Experimentally, unstrained PbSe (cubic, Fm-3m) has a density of 8.15 g/cm³. Experimentally, unstrained PbSe (rock-salt, Fm-3m) has a = 6.12 Å (300 K). GGA-PBEsol predicts that rock-salt PbSe (biaxially strained by -1% in the (111) plane) has a unit-cell parameter a of 6.085 Å, a theoretical density of 8.441 g cm⁻³, a nearest-neighbor distance averaged over all atoms of 3.042 Å, a smallest first-neighbour distance of selenium of 3.042 Å, a distance from Se to its farthest first-shell neighbor of 3.042 Å and a strain perpendicular to the (111) plane of 1.087 %.

GGA-PBE gives AgBaGaF6 [P312] a V/N of 17.8 A^3/atom.

GGA-PBEsol predicts that TiNbGe2Si2 [F222] (-2% [010] uniaxial strain) has a DOS near EF (about ±0.2 eV) of 0.265 states/eV per atom, a ΔE vs. the undeformed cell of 6.047 meV atom⁻¹ and a σ (uniaxial, tension positive) of -6.538 GPa.

As measured, Li2O (Fm-3m) at ambient pressure has a volume of 8.19 Å³/atom (diffraction). rigid-ion Morse (force field) predicts that antifluorite Li2O (under an applied pressure of 8 GPa) has a V/N of 7.8 A^3/atom.

GGA-PBEsol predicts that Ta3W2C5 [C2/m] (-4.5% biaxial strain in the (001) plane, other dimensions held) has a DOS near EF (about ±0.2 eV) of 0.336 states/eV per atom, a ΔE vs. the undeformed cell of 140.5 meV atom⁻¹ and an average in-plane stress (σxx + σyy)/2 (tensile > 0) of -51.56 GPa.

When BN (F-43m) is measured, the band gap is 6.4 eV (zincblende, 300 K). HSE06 hybrid DFT gives c-BN a calculated band gap of 5.94 eV.

LAK predicts that a sheet of Sb2Se2Te (remark: doubtful) has a VBM depth below vacuum of 5.76 eV.

GGA-PBEsol predicts that SrYCo4C4 [F222] (-3% biaxial strain in the (001) plane) has a unit-cell parameter a of 5.628 Å, a unit-cell edge length b of 8.376 Å, a cell length c of 9.261 Å, a theoretical density of 7.004 g cm⁻³, a nearest-neighbor distance averaged over all atoms of 2.037 Å and a smallest first-neighbour distance of carbon of 1.868 Å.

GGA-PBEsol predicts that orthorhombic LaScO3 (uniaxially strained by +4.5% along [100], zero transverse strain) (remark: without LO-TO splitting) has a highest Γ-point phonon frequency of 614 cm^-1.

GGA-PBEsol gives GaAlAs2 [P3m1] a V/N of 22.8 A^3/atom.

Measurements on CdO (Fm-3m) find a bulk modulus of 147 GPa (powder, high-pressure X-ray diffraction). PET-OMAD-S (machine-learned potential) gives wurtzite CdO a bulk modulus K of 102 GPa.

In experiments on unstrained BAs (zinc blende, F-43m), the smallest direct gap is 4.12 eV (300 K, spectroscopic ellipsometry). vdW-DF gives BAs [P63/mmc] (+3% [11-20] uniaxial strain) a calculated lowest direct band-gap energy E_dir of 0.388 eV.

GGA-PBEsol predicts that YGa2N3 [Immm] has a bulk modulus K of 190 GPa.

GGA-PBEsol gives Ni3Sn2 [Pnma] (biaxially strained by +2% in the (001) plane) a DOS near EF (about ±0.4 eV) of 0.559 states/eV per atom, a ΔE vs. the undeformed cell of 9.288 meV atom⁻¹ and an average in-plane stress (σxx + σyy)/2 (tensile > 0) of 4.883 GPa.

GGA-PBE gives Ti3MoRuCo [P4mm] (biaxially strained by +1% in the (001) plane) a V/N of 14.8 A^3/atom.

When ZnO (P63mc) is measured, the volume is 11.90 Å³/atom (298 K, diffraction). PET-OMat-S+D3(BJ) (machine-learned potential) gives B3 ZnO a V/N of 12.1 A^3/atom.